DFT results

[HSE06+BSE] Mg5ZnO6 (P4/mmm): BSE refractive index at 589 nm = 1.909
[G0W0+BSE] zinc-blende BeS, +2% biaxial strain parallel to (110), zero out-of-plane strain: BSE refractive index at 589 nm = 2.452
[HSE06+BSE] Zn₂CdBeS₄ (R3m): BSE refractive index at 589 nm = 2.533
[HSE06+BSE] Li₂S (Pnma), -1.5% equibiaxial strain in (100): BSE refractive index at 589 nm = 2.391
[HSE06+BSE] ordered HfSn₀.₅Ge₀.₅O₄ (Cmm2): BSE refractive index at 589 nm = 2.060
[HSE06+BSE] ordered Sr₀.₅Ca₀.₅Cl₂ (P4/nmm), 2/2 superlattice: BSE refractive index at 589 nm = 1.885
[G0W0+BSE] AlGaMgO₄ (R3m): BSE refractive index at 589 nm = 1.817
[HSE06+BSE] Ca₂H₂O₂ClBr (P3m1): BSE refractive index at 589 nm = 1.911
[HSE06+BSE] Mg3Te2S (Cc), at 1.5 GPa: BSE refractive index at 589 nm = 2.583
[HSE06+BSE] rhombohedral perovskite AlLaO₃, -0.8% uniaxial deformation along [0001]: BSE refractive index at 589 nm = 2.149 [experiment: unstrained AlLaO3 (R-3c): refractive index = 2 (at 1240 nm, spectroscopic ellipsometry)]
[G0W0+BSE] ordered Sn₀.₅Si₀.₅O₂ (Cmmm), -4.5% equibiaxial strain in (001): BSE refractive index at 589 nm = 1.866
[HSE06+BSE] 10H-SiC (P3m1), -1% uniaxial deformation along [0001]: BSE refractive index at 589 nm = 2.635 [experiment: unstrained SiC (6H, P63mc): refractive index = 2.6 (visible range)]